First-principles data

With PBEsol on HSE06 bands + SOC, we obtain for wurtzite SiC (+1.6% biaxial strain in the (11-20) plane) a directionally averaged electron mobility at 300 K of 1554 cm2/V·s, an average electron mobility in the strained plane at 300 K of 1708 cm2/V·s, an electron drift mobility at 300 K, perpendicular to the strain plane of 1248 cm2/V·s, a directionally averaged hole mobility at 300 K of 321.8 cm2/V·s, an average hole drift mobility in the plane of strain at 300 K of 139.8 cm2/V·s and a μ_h,⊥ (⊥ to strained plane, T = 300 K) of 685.8 cm2/V·s. Experiment gives unstrained SiC (4-layer polytype, P63mc) an electron mobility of 900 cm²/(V s) (300 K, handbook's upper value for pure samples). Experiment gives unstrained SiC (phase not stated) a hole mobility of 40 cm²/(V s) (single crystal, 300 K). With PBEsol on HSE06 bands + SOC, we obtain for cubic BN (-3% uniaxial strain along [110]) a directionally averaged electron mobility at 300 K of 1370 cm2/V·s, an electron mobility along the stress direction at 300 K of 1328 cm2/V·s, a mean electron mobility transverse to the applied stress at 300 K of 1391 cm2/V·s, a directionally averaged hole mobility at 300 K of 757.7 cm2/V·s, a hole mobility along the stress direction at 300 K of 1415 cm2/V·s and a 300 K mobility of holes averaged over directions perpendicular to the stress of 429.1 cm2/V·s. Measurements on BN (cubic, F-43m) find a hole mobility of 500 cm²/(V s) (5e+18 carriers per cm³, Hall mobility, p-type). Measurements on BN (zincblende, F-43m) find an electron mobility of 200 cm²/(V s) (n-type, highest achieved, donor density 6e16 cm-3). With PBEsol on HSE06 bands + SOC, we obtain for ZnSe a directionally averaged electron mobility at 300 K of 796.7 cm2/V·s, an average electron mobility in the strained plane at 300 K of 796.7 cm2/V·s, an electron drift mobility at 300 K, perpendicular to the strain plane of 796.7 cm2/V·s, a directionally averaged hole mobility at 300 K of 76.83 cm2/V·s, an average hole drift mobility in the plane of strain at 300 K of 76.83 cm2/V·s and a μ_h,⊥ (⊥ to strained plane, T = 300 K) of 76.83 cm2/V·s. In the lab, it shows an electron mobility of 530 cm²/(V s) (300 K, undoped) and a hole mobility of 28 cm²/(V s) (298 K). With PBEsol on HSE06 bands + SOC, we obtain for MgZnO2 (R3m) (+1.5% uniaxial strain along [11-20]) a directionally averaged electron mobility at 300 K of 203.8 cm2/V·s, an electron mobility along the stress direction at 300 K of 214.3 cm2/V·s and a mean electron mobility transverse to the applied stress at 300 K of 198.5 cm2/V·s. With PBEsol on HSE06 bands + SOC, we obtain for 2H-SnS2 (at 4.5 GPa) a directionally averaged electron mobility at 300 K of 165.3 cm2/V·s, an electron mobility perpendicular to the c axis at 300 K of 146.8 cm2/V·s, an electron mobility along the c axis at 300 K of 202.2 cm2/V·s, a directionally averaged hole mobility at 300 K of 48.05 cm2/V·s, a μ_h in the basal plane at 300 K of 18.48 cm2/V·s and a hole mobility along the c axis at 300 K of 107.2 cm2/V·s. In experiments on SnS2 (P-3m1) at ambient pressure, the electron mobility is 50 cm²/(V s) (single crystal) and the electron mobility is 51.5 cm²/(V s) (295 K, Hall mobility, highest value in a review's table).